DFT results

| Formula | Symmetry | Case | Method | Remark | Result | experiment |
|---|---|---|---|---|---|---|
| Ba5Ta2Nb2O15 (barium tantalum niobium oxide) | P-3m1, No. 164 | - | GGA-PBEsol | - | elastic stiffness c33 189.0 GPa; elastic stiffness c44 52.55 GPa | - |
| ordered PbS0.5Se0.5 | R-3m, No. 166 | chlorine atom occupying a selenium lattice site, 1 in 7 | GGA-PBE | - | cell parameter a 4.331 Å; unit-cell edge length c 21.29 Å; ⟨d_NN⟩ (dopant site, 6-fold coordination) 3.214 Å; relative change in volume per atom 0.424 % | - |
| ordered Hf0.5Ti0.5N | P4/mmm, No. 123 | - | LDA | - | V/N 10.2 Å³ per atom | - |
| Sb4S3Se3 | Pmn21 | sheet, 1 layer | PBE0@PBE | doubtful | E_vac − E_CBM 3.85 eV | - |
| K2TeCl6 | Fm-3m | - | GGA-PBE | - | crystal density 2.487 g/cc; mean distance to the closest neighbouring atom 2.813 Å; cell parameter a 10.38 Å; average nearest-neighbor distance around K (CN = 12) 3.669 Å | a = 10.16 Å (K2PtCl6 type (J1_1)); K2TeCl6 (phase not stated): density = 2.645 g/cm³ |
| AgTaS3 (silver tantalum sulfide) | Cmcm, No. 63 | - | GGA-PBEsol | - | cell parameter a 3.334 Å; b 13.94 Å; unit-cell edge length c 7.703 Å | a = 3.376, b = 14.061, c = 7.749 Å (diffraction, on the paper's own axes) |
| Ge2SiC | P3m1 | (11-20) surface, 5.3 Å film | GGA-PBEsol | - | mean distance to the closest neighbouring atom 2.071 Å; distance between the top and bottom atomic planes of the slab 4.822 Å; shortest interatomic distance 1.624 Å | - |
| rock-salt VC | Fm-3m | (001) surface, 8.2 Å film | SevenNet-0 (machine-learned potential) | - | surface energy per unit area 1.51 J/m^2 | VC (Fm-3m): mean surface energy = 1.35 J/m² |
| ordered W0.75Mo0.25Si2 | Immm, No. 71 | - | GGA-PBEsol | - | cell parameter a 4.525 Å; b 7.817 Å; unit-cell edge length c 9.050 Å; crystal density 9.048 g/cc; mean distance to the closest neighbouring atom 2.592 Å; shortest interatomic distance 2.582 Å | - |
| germanium | - | (001) face, 21.3 Å film, hydrogen-capped | rSCAN | - | ionisation energy 4.61 eV | - |
| Mn3Pt intermetallic | P63/mmc, No. 194 | (0001) face, 7.9 Å film | LDA | doubtful | mean distance to the closest neighbouring atom 2.323 Å; distance between the top and bottom atomic planes of the slab 5.957 Å; shortest interatomic distance 2.247 Å | - |
| In4P3As | I-42m | neutral P vacancy (site 2 of 2), 32-atom cell, from the pure elements | r²SCAN | doubtful | energy of formation 2.91 eV | - |
| ordered Sb2Se1.5Te1.5 | Cm, No. 8 | nanosheet, 2 layers | LDA | doubtful | E_vac − E_CBM 5.03 eV | - |
| ScInGaN3 (scandium indium gallium nitride) | Imm2, No. 44 | neutral missing gallium atom, under -2.4% of biaxial strain in the (001) plane ({001} on the underlying tetragonal axes), 30-atom cell | GGA-PBEsol | - | net spin magnetic moment per cell 2.999 μB; max. atomic spin moment m_s 0.475 μB | - |
| cadmium(II) sulfide | P63/mmc, No. 194 | (11-20) face, 15.3 Å film | GGA-PBE | - | ionisation energy 5.99 eV | CdS (P63mc): ionisation energy = 7.21 eV |
| Ru2B3 | P63/mmc | neutral B interstitial, 40-atom cell | GGA-PBE | - | density of electronic states g(E) within roughly 0.4 eV on either side of the Fermi level 0.305 states/eV per atom | - |
| alpha-PbO2-type SnO2 | Pbcn | (010) surface, 11.7 Å film | PET-MAD-S 1.6 (machine-learned potential) | - | surface energy per unit area 1.61 J/m^2 | - |
| ordered Mo0.5W0.5SSe | P3m1, No. 156 | tellurium atom occupying a selenium lattice site (next to 3 Mo), 1 in 8 | MACE-MPA-0+D3(BJ) (machine-learned potential) | - | substitution energy 0.81 eV | - |
| Al2Bi2Cu2S3Cl8 | P63/m, No. 176 | nanosheet, 1 layer | PBE+D3(BJ) | - | E_vac − E_CBM 4.82 eV | - |
| NbMo3S8 (niobium molybdenum sulfide) | Pmm2, No. 25 | neutral missing sulfur atom (site 4 of 4), 24-atom cell, from the pure elements | PBE+D3(BJ) | - | energy of formation 3.46 eV | - |
| Sb4SeSTe4 | P1 | Bi substituting for Te (site 1 of 4), 1 in 12 | r²SCAN | - | substitution energy 0.42 eV | - |
| CSi5 | C2/m | - | GGA-PBEsol | - | enthalpy of formation 0.28 eV atom⁻¹ | - |
| Cs2ZrI6 | Fm-3m | (111) surface, 6.7 Å film | GGA-PBEsol | - | E_vac − E_CBM 3.76 eV | - |
| ScSbSeTe2 | - | nanosheet | HSEsol | doubtful | ionisation energy 6.32 eV | - |